GGA-PBEsol run on CaF2 (space group Fm-3m) (remark: without LO-TO splitting) finished: top zone-centre optical mode = 319 cm⁻¹; vs experiment: highest zone-centre phonon = 320 cm⁻¹ (fluorite, Raman spectroscopy)
PET-MAD-S 1.6 (machine-learned potential) run on Cu10InSn (space group C2/m), -2.4% biaxial strain in the (010) plane (remark: without LO-TO splitting) finished: top zone-centre optical mode = 245 cm⁻¹
rVV10 run on InCl2I (space group C2/m) (remark: without LO-TO splitting) finished: top zone-centre optical mode = 334 cm⁻¹
GGA-PBEsol run on Cu₂In₄SbPSe₄ (space group No. 21) (remark: without LO-TO splitting) finished: top zone-centre optical mode = 306 cm⁻¹